Computed values

At the r2SCAN+D4 level, KAg2PO4 in I-42m shows a theoretical band-gap energy of 1.26 eV. At the SG4 level, ZrSc$_5$Ru$_2$Pt$_4$ in I4/mmm shows a theoretical band-gap energy of 0.00 eV. At the GW (G0W0@HSE06) level, PtS$_2$O$_8$ in C2/m shows a theoretical band-gap energy of 5.21 eV. According to hybrid DFT (HSE06), In$_2$GaP$_2$As in I-4m2 (ε$_{biax}$ = +3% in the (001) plane, all other strains zero) has a theoretical band-gap energy of 0.88 eV. According to DFT (r2SCAN), Ca$_2$AgAl$_7$ in P4mm has a theoretical band-gap energy of 0.00 eV. According to r2SCANh, CdHgZn2Se4 in P-42m (on the lattice of CdHgZn2S4) has a theoretical band-gap energy of 1.71 eV. According to LDA (VWN), ordered TiRh$_2$Si$_{0.5}$Ge$_{0.5}$ in Cmmm has a theoretical band-gap energy of 0.00 eV. At the hybrid DFT (HSE06) level, LiInSeS in I2$_1$2$_1$2$_1$ shows a theoretical band-gap energy of 2.93 eV. At the HSE12s level, LiSnBr$_3$ in P2$_1$/m (applied [100]–[010] shear of +3.38%) shows a theoretical band-gap energy of 3.27 eV. At the hybrid DFT (HSE06) level, ZnAlBO$_4$ in I-4 shows a theoretical band-gap energy of 5.97 eV. At the r2SCANh level, ordered AlP$_{0.2}$As$_{0.8}$ in I-4m2 shows a theoretical band-gap energy of 2.22 eV. According to hybrid DFT (HSE06), TiPtNiZn in I-4m2 (-1.5% [100] uniaxial strain) has a theoretical band-gap energy of 0.00 eV. At the MGGAC level, RuB2 in Pmmn (-0.5% biaxial strain in the (010) plane) shows a theoretical band-gap energy of 0.00 eV. When unstrained RuB2 (orthorhombic layered, puckered boron honeycomb, Pmmn) is measured, the band gap is 0 eV (metallic, no gap). According to DFT (PBEsol), GaAl$_3$PBi$_3$ in Cm has a theoretical band-gap energy of 0.00 eV. At the WC level, cubic spinel Zn2GeO4 in Fd-3m shows a theoretical band-gap energy of 1.38 eV. As measured, Zn2GeO4 (R-3) has a band gap of 4.4 eV (powder, diffuse reflectance). At the N12-SX level, Na$_2$ZnSnSe$_4$ in I-42m shows a theoretical band-gap energy of 1.76 eV. According to WC, RuRh3Al4 in Pmmm has a theoretical band-gap energy of 0.00 eV. According to DFT (r2SCAN), δ-TaNO (biaxial ε$_∥$ = +0.75%, (001) plane) has a theoretical band-gap energy of 1.89 eV. When unstrained TaNO (P21/c) is measured, the band gap is 2.25 eV (powder, optical). According to hybrid DFT (HSE06), ordered LaW$_2$Si$_{0.5}$Ge$_{1.5}$C in I4mm (-0.8% [110] uniaxial strain) has a theoretical band-gap energy of 0.00 eV. At the hybrid DFT (HSE06) level, ordered Mg$_{0.4}$Cd$_{0.6}$S$_{0.6}$Te$_{0.4}$ in R3m (+0.8% [11-20] uniaxial strain) shows a theoretical band-gap energy of 1.02 eV. At the vdW-DF2 level, BaCaAuAg in Amm2 shows a theoretical band-gap energy of 0.00 eV. At the hybrid DFT (HSE06) level, GeGa$_2$O$_4$ in Ama2 (biaxial ε$_∥$ = +2%, (010) plane) shows a theoretical band-gap energy of 4.47 eV. According to B3LYP, gamma-SeO$_2$ has a theoretical band-gap energy of 5.47 eV. According to DFT (PBEsol), ordered In$_{0.25}$Al$_{0.75}$P$_{0.5}$As$_{0.5}$ in R3m (ε$_{biax}$ = +2% in the (0001) plane, all other strains zero) has a theoretical band-gap energy of 1.34 eV. At the hybrid DFT (HSE06) level, ordered In$_{0.75}$Al$_{0.25}$N in R3m shows a theoretical band-gap energy of 1.13 eV. At the hybrid DFT (HSE06) level, ordered Mg$_{0.25}$Zn$_{0.75}$S$_{0.5}$Te$_{0.5}$ in R3m shows a theoretical band-gap energy of 1.42 eV. At the M06-SX level, ordered Si$_{0.5}$Sn$_{0.5}$ in P-6m2 shows a theoretical band-gap energy of 0.68 eV. According to r2SCAN+D3(BJ)-ATM, TaAg$_2$Cu$_3$ in P4mm has a theoretical band-gap energy of 0.00 eV. At the HISS level, CdZn$_2$Se$_3$ in P3m1 (under an applied pressure of 4.5 GPa) shows a theoretical band-gap energy of 2.47 eV. According to DFT-LDA, Rb$_2$YScSe$_4$ in P2/m has a theoretical band-gap energy of 1.46 eV. At the r2SCAN+D3(BJ)-ATM+SOC level, AgHg$_2$GaTe$_4$ in I-42m (biaxial ε$_∥$ = -1.2%, (001) plane) shows a theoretical band-gap energy of 0.00 eV. At the hybrid DFT (HSE06) level, LaY$_4$LiS$_8$ in I-4 shows a theoretical band-gap energy of 2.81 eV.